First-principles data

hexagonal Ga2S3 in P61, -1% biaxial strain in the (0001) plane; MACE-MPA-0 (machine-learned potential); volume: 23 Å³ per atom [measured: unstrained Ga2S3 (Cc): volume = 21.34 Å³/atom (294 K, diffraction)]
cubic ScNbCo4 in F-43m, cubic, (110) plane strained biaxially by +2%; PET-OMat-S (machine-learned potential); volume: 13 Å³ per atom
cubic Hf4Ir4Bi3Sb in P-43m, cubic; hybrid DFT (HSE06); volume: 22 Å³ per atom
orthorhombic SnGeSi6 in Pmm2, orthorhombic, under 4 GPa pressure; MS2; volume: 21 Å³ per atom
cubic Sn4O in Pm-3m, cubic; TM; volume: 22 Å³ per atom
Zr2TiIr2In3 in Amm2; HSE03; volume: 19 Å³ per atom
alpha-Bi2O3 in P21/c; CHGNet 0.3.0+D3(BJ) (machine-learned potential) (remark: doubtful: it relaxed to a cell whose proportions differ from the given one's by over 8%); volume: 16 Å³ per atom [measured: volume = 16.51 Å³/atom (diffraction)]
rhombohedral MgHgIrCu3 in R3m, rhombohedral; r2SCAN+rVV10; volume: 15 Å³ per atom
monoclinic strontium orthoplumbate in P2_1/m, monoclinic, under 4 GPa pressure; MACE-MPA-0 (machine-learned potential); volume: 18 Å³ per atom [measured: Sr2PbO4 (Pbam) at ambient pressure: volume = 15.47 Å³/atom (diffraction)]
rhombohedral CsNCO in R3m, rhombohedral; DFT (PBEsol); volume: 26 Å³ per atom
orthorhombic Cs2AgAuTiS4 in C222, orthorhombic, under 1 GPa pressure; PET-OMAD-S (machine-learned potential); volume: 26 Å³ per atom
CaAsH in P21/m; PBEsol0+SOC; volume: 19 Å³ per atom
half-Heusler ZrRhBi; DFT (PBEsol); volume: 21 Å³ per atom
Li2IBr in I-42d; DFT (r2SCAN); volume: 29 Å³ per atom
WTlOI2Br2 in C2/m; vdW-DF3-opt2; volume: 29 Å³ per atom
Ba2AsP7 in P1; PET-OMAD-S (machine-learned potential); volume: 25 Å³ per atom